GaAl4As4Sb in R3m by DFT (PBE) (remark: without LO-TO splitting) → highest-frequency Γ mode without LO–TO splitting 367 cm^-1
stishovite (silica) in P42/mnm, no. 136, (110) face, d_slab = 9.0 Å by PBE+D3 → calculated direct gap Eg,dir 3.443 eV; vs expt.: bulk SiO2 (P42/mnm): optical gap = 8.75 eV (single crystal, 290 K, optical absorption threshold)
BiAg5 in R32, no. 155 by DFT (PBE) → theoretical density 10.34 g/cc, average distance from each atom to its closest neighbor 2.978 angstrom, unit-cell parameter a 5.352 angstrom, c 14.54 angstrom, average nearest-neighbor distance around Ag (CN = 12) 3.048 angstrom
L12 Ag3Au in Pm-3m by EAM (force field) → isotropic shear modulus μ (Hill approximation) 34.33 GPa, E_VRH 93.52 GPa, enthalpy of mixing ΔH_mix with respect to pure Fm-3m silver and Fm-3m gold 10.36 meV per atom